Computed values

[rev-vdW-DF2] SnCdO2 (P4/nmm, #129): volume = 16.4 Å³/atom
[SevenNet-0 (machine-learned potential)] NaMg4Sc (F-43m, #216), +2.4% uniaxial strain along [111]: volume = 25.7 Å³/atom
[SevenNet-l3i5 (machine-learned potential)] CsAgO (I4/mmm, #139), started as I-4m2: volume = 28.7 Å³/atom [observed: volume 26.96 Å³/atom (diffraction)]
[PBEsol] IrCoNi2Si4 (Pm, #6): volume = 12.4 Å³/atom
[r2SCAN] Ta2Al3C4 (P63/mmc): volume = 11.1 Å³/atom
[PBE] MoAg (Cmmm, #65), +2.4% uniaxial strain along [100]: volume = 16.6 Å³/atom
[PBE+D4] BiSb (bismuth antimonide) (P6_3mc, #186): volume = 40.4 Å³/atom
[PBEsol+D3] RbPb2I5 (I4/mcm, #140), at 4 GPa: volume = 32.5 Å³/atom
[LDA] Sn4Ge7Si (P3m1, #156): volume = 25.5 Å³/atom
[PET-OMat-S (machine-learned potential)] Hg4SSeTe2 (Pmm2, #25): volume = 26.2 Å³/atom
[PET-OMat-S (machine-learned potential)] AuAg2Cd (P3m1, #156): volume = 18.7 Å³/atom
[PBE] NbGe2 (I4/mmm), at 3 GPa: volume = 16.4 Å³/atom